{"compound": "CaCdSe2", "space_group": "P-4m2", "method": "HISS", "calculated band gap by HISS [eV]": 2.93, "calculated excess of the least direct gap over the band gap by HISS [eV]": 0.06}
{"compound": "scandium trialuminide", "space_group": "P6_3/mmc", "method": "DFT (r2SCAN)", "magnetic moment [μB/atom]": 0.00}
{"compound": "B2Te3", "space_group": "Cc", "system": "non-spin-polarized", "method": "r2SCAN+rVV10", "calculated band gap [eV]": 0.55}
{"compound": "HgInAlS4 (100) surface", "space_group": "I-4", "method": "r2SCAN+rVV10", "surface energy [J/m2]": 0.59}
{"compound": "Ca3AlN3", "space_group": "P21/c", "method": "hybrid DFT (HSE06)", "calculated least direct gap [eV]": 3.85}
{"compound": "TaSi15B8P8 (11-2) surface", "space_group": "C2", "method": "DFT (r2SCAN)", "surface energy [J/m2]": 1.44}
{"compound": "Mg3MnNi8", "space_group": "R3m", "method": "DFT (r2SCAN)", "remark": "the magnetic order is undecided", "magnetic moment [μB/atom]": 0.62}
{"compound": "Pd6PtIn", "space_group": "C2/m", "method": "DFT (r2SCAN)", "shear modulus [GPa]": 51, "Young's modulus [GPa]": 141}
{"compound": "PbBi4S7 (001) surface", "space_group": "Cm", "method": "r2SCAN+rVV10", "surface energy [J/m2]": 0.30}
{"compound": "SrNi2As2", "space_group": "I4/mmm", "system": "(103) surface", "method": "the study of adsorption in BEEF-vdW (on RPBE's structures)", "spread of the adsorption energy of H over BEEF-vdW's ensemble [eV]": 0.09, "spread of the adsorption energy of S over BEEF-vdW's ensemble [eV]": 0.13, "spread of the adsorption energy of H less that of S over BEEF-vdW's ensemble [eV]": 0.16}
{"compound": "Ag2HgSnTeSe3", "space_group": "Cm", "system": "neutral Te vacancy, Te-rich", "method": "r2SCAN+rVV10", "formation energy [eV]": 1.32}
{"compound": "CuAlTeS", "space_group": "Cc", "method": "DFT (r2SCAN)", "density [g/cm³]": 4.62, "energy above competing phases [meV/atom]": 45, "cohesive energy [eV/atom]": 3.83}
{"compound": "Zr3N2", "space_group": "R-3c", "method": "DFT (r2SCAN)", "adsorption energy of H by r2SCAN [eV]": -1.16}
{"compound": "PtIn7Se20", "space_group": "P1", "method": "r2SCAN+rVV10", "formation energy [eV/atom]": -0.37}
{"compound": "GdMoO4F", "space_group": "P2_1/c", "method": "DFT (r2SCAN)", "density [g/cm³]": 5.52, "energy above competing phases [meV/atom]": -5, "cohesive energy [eV/atom]": 6.16}
{"compound": "La2NiS", "space_group": "C2/m", "method": "r2SCAN+rVV10", "magnetic moment [μB/atom]": 0.00}
{"compound": "Hg2MoO3(SeO3)", "space_group": "Pbcm", "method": "DFT (r2SCAN)", "electronic permittivity by r2SCAN": 5.16}
{"compound": "ordered Ca2ZnGe1.25Si0.75O7", "space_group": "P1", "method": "hybrid DFT (HSE06)", "calculated least direct gap [eV]": 5.41}
{"compound": "K6OI4", "space_group": "R-3c", "method": "DFT (r2SCAN)", "formation energy [eV/atom]": -1.58}
{"compound": "Gd3TlO", "space_group": "Pm-3m", "method": "DFT (r2SCAN)", "elongation of the equilibrium shape": 1, "flatness of the equilibrium shape": 1, "share of the equilibrium shape on its main form of face [%]": 41, "mean surface energy of the equilibrium shape [J/m²]": 1.039, "formation energy of a 5 nm particle [eV per atom]": -1.277, "sphericity of the equilibrium shape": 0.95}
{"compound": "beta-hafnium molybdate", "space_group": "C2/c", "method": "DD-r2SCANH with spin-orbit coupling", "excess of the least direct gap over the band gap by DD-r2SCANH [eV]": 0.07}
{"compound": "HfTa2B4 (110) surface", "space_group": "Immm", "method": "DFT (r2SCAN)", "surface energy [J/m2]": 3.26}
{"compound": "CdZn2S3", "space_group": "Cmc2_1", "method": "a hybrid's calculation of manganese's light (HSE06 ΔSCF on r2SCAN+U's structure, scaled to measurement)", "energy of Mn²⁺'s emission [eV]": 2.203}
{"compound": "calcium orthostannate", "space_group": "Pbam", "system": "pH: 7", "method": "a Pourbaix diagram (r2SCAN, with tabulated energies of ions and oxides)", "driving force to decompose in water at pH 7 and 1.23 V [eV per atom]": 0.33, "share of its atoms other than O and H that dissolve or leave as gas at pH 7 and 1.23 V [%]": 67, "volume of the solids with oxygen that it turns into at pH 7 and 1.23 V, over its own": 0.4}
{"compound": "Al2GeO5", "space_group": "Cmcm", "method": "DFT (r2SCAN)", "bulk modulus [GPa]": 217}
{"compound": "LiBaSb", "space_group": "P6_3/mmc", "method": "G0W0 with spin-orbit coupling", "calculated band gap [eV]": 1.46}
{"compound": "FeAl6 (201) surface", "space_group": "Cmcm", "system": "non-spin-polarized", "method": "DFT (r2SCAN)", "surface energy [J/m2]": 1.35}
{"compound": "Ce2NBr", "space_group": "R-3m", "method": "DFT (r2SCAN)", "magnetic moment [μB/atom]": 0.00}
{"compound": "ZrMoO5", "space_group": "C2/c", "system": "interstitial H atom", "method": "r2SCAN, against HSE06's band edges", "defect's donor level, below the conduction-band bottom [eV]": 0.97, "defect's deepest level, from the nearer band edge [eV]": 0.97, "formation energy of interstitial H⁺ at the valence-band top, from H2 gas [eV]": -2.89}
{"compound": "Lu2MgS4", "space_group": "Fd-3m", "method": "r2SCAN+rVV10", "magnetic moment [μB/atom]": 0.00}
{"compound": "ordered MgSe0.75S0.25", "space_group": "R3m", "system": "N atom occupying a Se lattice site", "method": "r2SCAN+rVV10, against HSE06's band edges", "defect's acceptor level, above the valence-band top [eV]": 1.11, "defect's deepest level, from the nearer band edge [eV]": 1.11, "peak of the defect's emission [eV]": 1.98, "defect's classical barrier to capture [eV]": 1.64}
{"compound": "γ-lithium thiophosphate (010) surface", "method": "r2SCAN+rVV10", "semilocal ionisation energy [eV]": 6.27, "semilocal electron affinity [eV]": 3.16}